Ga4Se3S in R3m, no. 160; HSE; theoretical Eg^dir: 1.83 eV
LuPaO4 in P4/mmm, no. 123; HSE; theoretical Eg^dir: 4.21 eV; theoretical energy gap including spin-orbit interaction: 3.90 eV
SrCuSeF in P4/nmm, no. 129; r²SCAN+rVV10; theoretical Eg^dir: 1.80 eV [experiment: SrCuSeF (P4/nmm): optical gap 2.8 eV (at an unstated temperature, by optical transmission, on a film)]
(HF)3(NF3) in P1, no. 1; HSE; theoretical Eg^dir: 9.33 eV
CsAgBr2 in Cmcm, no. 63; HSE; theoretical Eg^dir: 3.79 eV
NaZnNb3O9 in Cc, no. 9; PBE0; theoretical Eg^dir: 3.98 eV; ρ: 4.99 g/cc
(NF3)(BrF5) in P21/m, no. 11; HSE; theoretical Eg^dir: 4.55 eV
Na2PbSe2 in P-3m1, no. 164; HSE; theoretical Eg^dir: 2.26 eV